Calculated properties

At the PBEsol level, Sc2GeSe [P63/mmc] shows an enthalpy of formation of -1.29 eV/atom.
At the r²SCAN level, orthorhombic Hf2MgCaO6 [Imm2] shows an enthalpy of formation of -3.46 eV/atom.
According to r²SCAN+rVV10, rhombohedral potassium hexafluorotantalate [R-3] has an enthalpy of formation of -3.49 eV/atom.
At the SevenNet-0 (machine-learned potential) level, Y5Zn [P4/mmm] shows an enthalpy of formation of -0.12 eV/atom.
According to MS2, cubic ordered W0.75Mo0.25 [Pm-3n] (remark: doubtful: it includes the strain energy of another functional's geometry) has an enthalpy of formation of 0.12 eV/atom.
According to PET-OMat-S (machine-learned potential), orthorhombic NbZrB4 [Pmma] (2 + 2 superlattice) has an enthalpy of formation of -0.85 eV/atom.
At the HSE06 level, orthorhombic In4AsP2Te [Cmmm] shows an enthalpy of formation of -0.09 eV/atom.
At the r²SCAN level, tetragonal Pt2BaAs2 [I4/mmm] shows an enthalpy of formation of -0.84 eV/atom.
At the LDA level, trigonal MoNbSSe3 [P3m1] (remark: doubtful: it includes the strain energy of another functional's geometry) shows an enthalpy of formation of -0.88 eV/atom.
According to LAK, hexagonal Zn3CuAgLa [P-6m2] (remark: doubtful: it includes the strain energy of another functional's geometry) has an enthalpy of formation of -0.24 eV/atom.
According to LDA, tetragonal HgZnCuBS4 [I-4] has an enthalpy of formation of -0.58 eV/atom.
According to BLYP, Pb4CdTe5 [I4/mmm] has an enthalpy of formation of -0.43 eV/atom.
According to mBEEF, Mo3AsP2 [P-6m2] has an enthalpy of formation of -0.48 eV/atom.
According to PET-MAD-S 1.6 (machine-learned potential), gamma-InSe [R3m] (remark: doubtful: it includes the strain energy of another functional's geometry) has an enthalpy of formation of -0.68 eV/atom. When it is measured, the formation enthalpy is -118 kJ/mol (at 298 K).
At the PET-OMat-S (machine-learned potential) level, monoclinic ordered Ge0.5Sn0.5S [C2/m] shows an enthalpy of formation of -0.31 eV/atom.
At the SG4 level, SrMg2PtGe [I4mm] shows an enthalpy of formation of -0.59 eV/atom.
According to PBEsol, orthorhombic GaYO3 [Pcca] has an enthalpy of formation of -2.75 eV/atom.
At the PBEsol level, orthorhombic W3Nb [Immm] shows an enthalpy of formation of -0.06 eV/atom.
At the r²SCAN level, monoclinic ordered PbSe0.75S0.25 [Cm] shows an enthalpy of formation of -0.50 eV/atom.
At the r²SCAN level, orthorhombic HfLuNO2 [I2_12_12_1] shows an enthalpy of formation of -3.12 eV/atom.
According to LDA, AlPSe4 [I-4] has an enthalpy of formation of -0.35 eV/atom.
According to PBEsol, trigonal IrLiRb2I6 [P-3m1] has an enthalpy of formation of -1.06 eV/atom.
According to PBEsol+D3(BJ)-ATM, trigonal K3H2Br [P-3m1] has an enthalpy of formation of -0.83 eV/atom.
At the rVV10 level, orthorhombic Al3Pd5 [Cmmm] (remark: doubtful: it includes the strain energy of another functional's geometry) shows an enthalpy of formation of -0.73 eV/atom.
According to LDA, hexagonal Au2ScMgSi2 [P-6m2] (remark: doubtful: it includes the strain energy of another functional's geometry) has an enthalpy of formation of -0.67 eV/atom.
According to RPA@r²SCAN, tetragonal VZrSi [P4/nmm] has an enthalpy of formation of -0.77 eV/atom.
At the HSE06 level, Mo2PtRh [Cmmm] shows an enthalpy of formation of -0.27 eV/atom.
According to optPBE-vdW, BaPt2Al2 [I4/mmm] has an enthalpy of formation of -1.00 eV/atom.
According to r²SCAN, rhombohedral HgCu2O3 [R-3m] has an enthalpy of formation of -0.46 eV/atom.
According to LDA, MgZrF6 [Fm-3m] (remark: doubtful: it includes the strain energy of another functional's geometry) has an enthalpy of formation of -3.93 eV/atom.
According to LDA, tetragonal ZnScMg2 [P4mm] has an enthalpy of formation of -0.12 eV/atom.
At the r²SCAN level, orthorhombic Al2In3P2As3 [Imm2] shows an enthalpy of formation of -0.48 eV/atom.